{"compound": "scheelite-type barium molybdate", "space_group": "No. 88", "expt.": "volume 16.67 Å³/atom (298 K, diffraction)", "method": "PBEsol", "average volume per atom [Å³/atom]": 16.4}
{"compound": "C40 TaSi2", "space_group": "P6422", "expt.": "formation enthalpy -117 kJ/mol (298 K)", "method": "r2SCAN", "formation energy from the elements [eV atom⁻¹]": -0.45}
{"compound": "tetragonal ZrAu2 intermetallic", "space_group": "No. 139", "expt.": "a = 3.53 Å (MoSi2 type)", "method": "revPBE", "a [Å]": 3.616, "lattice parameter c [Å]": 8.896}
{"compound": "sapphire (aluminum oxide)", "expt.": "formation enthalpy -1675.7 kJ/mol, or -3.4735 eV/atom (α)", "method": "BEEF-vdW", "formation energy from the elements [eV atom⁻¹]": -3.02}
{"compound": "orthorhombic erbium bismuth tungsten oxide ErBiW2O9", "space_group": "No. 62", "method": "AM05", "remark": "4f levels left out", "computed minimum direct energy gap [eV]": 3.05}
{"compound": "orthorhombic NaInTe2O6", "space_group": "No. 61", "method": "BEEF-vdW", "formation energy from the elements [eV atom⁻¹]": -1.34}
{"compound": "BaPd(IO3)4", "space_group": "P1", "method": "r2SCANh", "formation energy from the elements [eV atom⁻¹]": -0.70}
{"compound": "orthorhombic terbium scandate", "space_group": "No. 62", "expt.": "a = 5.729, b = 7.917, c = 5.465 Å (diffraction, on the paper's own axes)", "method": "LAK", "a [Å]": 5.761, "cell parameter along the b axis [Å]": 7.985, "lattice parameter c [Å]": 5.481}
{"compound": "strontium carbide-I", "expt.": "formation enthalpy -18 kcal/mol, or -0.26 eV/atom (298 K)", "method": "PBEsol", "formation energy from the elements [eV atom⁻¹]": 0.10}
{"compound": "orthorhombic potassium triniobate", "space_group": "No. 63", "method": "r2SCAN", "remark": "the highest polar mode's", "frequency of the q = 0 transverse optical mode [cm-1]": 995}
{"compound": "beta-thorium disilicide", "expt.": "a = 4.136, c = 4.126 Å (X-ray diffraction)", "method": "AM05", "a [Å]": 4.086, "lattice parameter c [Å]": 4.110}
{"compound": "hcp magnesium", "expt.": "a = 3.209, c = 5.209 Å (hcp)", "method": "optB86b-vdW", "a [Å]": 3.174, "lattice parameter c [Å]": 5.212}
{"compound": "chalcopyrite zinc tin phosphide", "method": "r2SCAN", "average volume per atom [Å³/atom]": 22.6}
{"compound": "tetragonal potassium superoxide", "space_group": "No. 139", "method": "rev-vdW-DF2", "spin magnetic moment of O [Bohr magnetons]": 0.33}
{"compound": "CsVO3", "space_group": "Pbcm", "expt.": "volume 19.11 Å³/atom (diffraction)", "method": "vdW-DF-cx", "average volume per atom [Å³/atom]": 19.0}
{"compound": "monoclinic phosphorus pentaselenide", "space_group": "No. 14", "expt.": "volume 26.97 Å³/atom (295 K, diffraction)", "method": "vdW-DF-cx", "average volume per atom [Å³/atom]": 24.8}
{"compound": "orthorhombic barium manganese fluoride", "space_group": "No. 36", "method": "vdW-DF3-opt2", "elastic stiffness constant C33 [GPa]": 62.2, "elastic stiffness constant C44 [GPa]": 18.8, "elastic stiffness constant C66 [GPa]": 22.8}
{"compound": "cubic holmium nickel antimonide HoNiSb", "space_group": "No. 216", "expt.": "a = 6.262 Å (diffraction)", "method": "revPBE+D3", "a [Å]": 6.225}
{"compound": "orthorhombic CaZn2 intermetallic", "space_group": "No. 74", "expt.": "formation enthalpy -0.325 eV/atom (298 K)", "method": "BEEF-vdW", "formation energy from the elements [eV atom⁻¹]": -0.32}
{"compound": "1T-VSe2", "space_group": "P-3m1", "method": "r2SCAN+D4", "spin magnetic moment of V [Bohr magnetons]": 1.24}
{"compound": "perovskite RbMnF3", "space_group": "Pm-3m", "method": "r2SCAN+U", "spin magnetic moment of Mn [Bohr magnetons]": 4.26}
{"compound": "Cu3Au-type Pt3Cr", "expt.": "saturation moment per atom 0.545 μB (Cu3Au type, 0 K, ordered state)", "method": "PBE0", "remark": "in its own antiferromagnetic order", "total magnetic moment per atom [μ_B/atom]": 0.00}
{"compound": "fluorite-type strontium chloride", "expt.": "C44 9.72 GPa (195 K, ultrasonic pulse echo)", "method": "r2SCAN+D3", "elastic stiffness constant C33 [GPa]": 76.7, "elastic stiffness constant C44 [GPa]": 10.4, "elastic stiffness constant C66 [GPa]": 10.4}
{"compound": "C14 Laves phase Fe2Nb", "space_group": "No. 194", "method": "rev-vdW-DF2", "spin magnetic moment of Nb [Bohr magnetons]": 0.10, "spin magnetic moment of Fe [Bohr magnetons]": 1.10}